First-principles data

With PBEsol, we obtain for orthorhombic CuLaSrSTe₂ in Cmcm, no. 63 an enthalpy of formation of -1.39 eV atom⁻¹.
With WC, we obtain for hexagonal IrGe in P6₃/mmc, no. 194 an enthalpy of formation of -0.28 eV atom⁻¹. Experimentally, IrGe (Pnma) has a formation enthalpy of -66.21 kJ/mol (direct synthesis calorimetry).
Calculations on monoclinic Co₂PtCuO₄ in P2/c, no. 13 (superlattice with a 2 + 2 repeat) with r2SCAN yield an enthalpy of formation of -1.08 eV atom⁻¹.
With PBEsol, we obtain for tetragonal GaZnNi₂Pd₂Hf₂ in P4̄m2, no. 115 (superlattice with a 1 + 1 repeat) an enthalpy of formation of -0.59 eV atom⁻¹.
With rVV10, we obtain for triclinic SiGeSe₂S₂ in P1, no. 1 (superlattice with a 1 + 1 repeat) an enthalpy of formation of -0.43 eV atom⁻¹.
Calculations on monoclinic VSc₂PO₈ in P2/c, no. 13 (superlattice with a 2 + 2 repeat) with PBEsol yield an enthalpy of formation of -3.00 eV atom⁻¹.
Calculations on cubic CaNaSb in F4̄3m, no. 216 with PBEsol yield an enthalpy of formation of -0.76 eV atom⁻¹.
With rVV10, we obtain for tetragonal GaInAl₂Mn₄ in P4/mmm, no. 123 (superlattice with a 2 + 2 repeat) an enthalpy of formation of -0.04 eV atom⁻¹.
With r2SCAN, we obtain for orthorhombic HgAuCsSe₂ in Cmme, no. 67 an enthalpy of formation of -0.66 eV atom⁻¹.
Calculations on rhombohedral Ni₃Co₃Ru₂Ta₂Ti₂ in R3m, no. 160 (superlattice with a 1 + 1 repeat) with r2SCAN yield an enthalpy of formation of -0.19 eV atom⁻¹.
Calculations on rhombohedral InSmTeSe in R3m, no. 160 (superlattice with a 1 + 1 repeat) with PET-OMat-S (machine-learned potential) yield an enthalpy of formation of -1.15 eV atom⁻¹.
With optB88-vdW, we obtain for monoclinic SnPbCdZnK₂Rb₂ in Cm, no. 8 (superlattice with a 2 + 2 repeat) (remark: doubtful: it includes the strain energy of another functional's geometry) an enthalpy of formation of -0.26 eV atom⁻¹.